Compound; Symmetry; Case; Theory; Remark; Result; experimental value
Janus SnSSe; -; -; rVV10; -; volume 25.3 Å³/atom; -
WNb; P2₁/m; -; MACE-MPA-0 (machine-learned potential); -; volume 17.0 Å³/atom; -
CsLiTa2O6; Fm-3m; -; MACE-MPA-0+D3(BJ) (machine-learned potential); -; volume 13.2 Å³/atom; -
Mg2ZnO3; P-3m1; -; DFT (PBEsol); -; ε(0) 14.5; -
MoSnSe₄; P2/m; -; SCAN; -; DOS near EF (about ±0.2 eV) 0.493 states/eV per atom; -
Y₂FeAlO₆; P4/mmm; 12 GPa; DFT (PBE); -; "a-axis lattice constant 3.662 Å; c-axis lattice parameter 7.375 Å; ρ_calc 5.987 g cm⁻³; average distance from each atom to its closest neighbor 1.981 Å; avg. NN distance at the Y site (12 neighbors) 2.596 Å"; -
NbW₂GeSi₅; Cm; -; r2SCAN meta-GGA; -; volume 14.1 Å³/atom; -
MoReS₄; R3m; -; rev-vdW-DF2; -; volume 17.7 Å³/atom; -
wurtzite InN; P63mc; -; r2SCAN meta-GGA; -; volume 15.6 Å³/atom; volume 15.39 Å³/atom (diffraction)
ordered SbTeCl₀.₅I₀.₅; P3m1; -; PET-OMAD-S+D3(BJ) (machine-learned potential); without LO-TO splitting; highest Γ-point phonon frequency 204 cm-1; -
B2 AlRu; Pm-3m; -; MACE-MPA-0 (machine-learned potential); without LO-TO splitting; highest Γ-point phonon frequency 287 cm-1; -
InGaO₃; Cm; -; HSE06@PBE; -; calculated band-gap energy 2.52 eV; InGaO3 (β-Ga2O3 type, C2/m): band gap 3.3 eV (approximate)
LaCuPb; P6₃/mmc; -; LDA (VWN); doubtful; DOS near EF (about ±0.2 eV) 0.288 states/eV per atom; -
GeSi5N8; Pm; -; DFT-LDA; -; calculated band-gap energy 3.98 eV; -
TlI-type SnS; -; -; DFT-LDA; -; formation energy from the elements -0.62 eV atom⁻¹; SnS (Pnma): formation enthalpy -100 kJ/mol (298 K)
NaLaAl₂Ge₂; Pmm2; -; DFT (PBE); -; formation energy from the elements -0.35 eV atom⁻¹; -
ordered CdS₀.₇₅Se₀.₂₅; P3m1; -; DFT (PBEsol); -; bulk modulus 59 GPa; -
diamond (C); -; -; Tersoff (force field); -; "modulus of rigidity (Hill average) 571.7 GPa; E_Hill 1202 GPa; total-energy difference E − E_R-3 -1251 meV atom⁻¹; Poisson's ratio (Voigt–Reuss–Hill average) 0.051; Vickers hardness (empirical model) 86.33 GPa; polycrystalline P-wave velocity 18.53 km/s"; shear modulus 536 GPa (diamond, treated as isotropic solid), Young's modulus 1200 GPa (diamond, natural diamond), Poisson's ratio 0.07 (diamond, CVD), Vickers hardness 7000 kgf/mm² (diamond), longitudinal speed of sound 18.2 km/s (diamond, 298 K)
ordered Ga₀.₅Al₀.₅P₀.₅As₀.₅; Pmm2; biaxially strained by -0.5% in the (001) plane; MACE-MPA-0 (machine-learned potential); -; "energy relative to the unstrained structure 0.374 meV atom⁻¹; average of the two in-plane principal stresses (tension taken as positive) -0.544 GPa"; -
ordered PtGe₀.₅Si₀.₅; P2₁/m; sheared by +1.12% between the [010] and [001] axes; SevenNet-l3i5 (machine-learned potential); -; "energy relative to the unstrained structure 0.174 meV atom⁻¹; tangential stress 0.305 GPa"; -
GaB₄N₃P₂; R3m; -; PET-OMAD-S (machine-learned potential); without LO-TO splitting; highest Γ-point phonon frequency 1112 cm-1; -
ordered PtRuGe₀.₅Si₁.₅; Pm; biaxially strained by -1.5% in the (001) plane; DFT (PBE); -; "energy relative to the unstrained structure 6.449 meV atom⁻¹; average of the two in-plane principal stresses (tension taken as positive) -4.713 GPa"; -
ordered Mg₀.₂₅Zn₀.₇₅O; R3m; -; DFT (PBEsol); -; electron band mass 0.18 m_0; -
PbSnO₂; -; free-standing 2D crystal; DFT-LDA; -; electron affinity χ 2.50 eV; -
CoPtCu₂; Cmmm; -; EAM (force field); without LO-TO splitting; highest Γ-point phonon frequency 283 cm-1; -
Si; Ia-3; -; MACE-MPA-0 (machine-learned potential); -; "modulus of rigidity (Hill average) 49.98 GPa; E_Hill 120.0 GPa; energy with respect to the hexagonal diamond structure 142.5 meV atom⁻¹; Poisson's ratio (Voigt–Reuss–Hill average) 0.201; Vickers hardness (empirical model) 7.547 GPa; polycrystalline P-wave velocity 7.259 km/s"; "Si (Fd-3m): shear modulus 66.5 GPa, Young's modulus 165 GPa (single crystal, whisker), Poisson's ratio 0.279; Si (cubic, Fd-3m): Knoop hardness 1150 kgf/mm² (298 K), longitudinal speed of sound 9 km/s"
NbC; P6₃/mmc; -; LAK; -; DOS near EF (about ±0.2 eV) 0.212 states/eV per atom; -
ordered Sc₀.₇₅Ga₀.₂₅N; R-3m; -; PET-OMat-S (machine-learned potential); -; formation energy from the elements -1.47 eV atom⁻¹; -
ordered InP₀.₅As₀.₅; R3m; -; DFT (PBE); -; volume 28.0 Å³/atom; -
ZrNb2V3N6; P3m1; -1% uniaxial strain along [0001]; RPBE; -; volume 10.1 Å³/atom; -
Ni₂AuSn; Cmcm; biaxially strained by +2.4% in the (001) plane; DFT (PBEsol); -; "longest Ni–X distance (X = first-shell neighbor) 2.847 Å; lattice strain Δd/d0 of the (001) planes -2.386 %"; -
ordered Hf₀.₅Zr₀.₅Se₂; P-3m1; +2.25% equibiaxial strain in (0001), other strain components zero; PET-OMat-S+D3(BJ) (machine-learned potential); -; lowest Γ-point phonon frequency excluding acoustic modes (imaginary reported as negative) 25.79 cm-1; -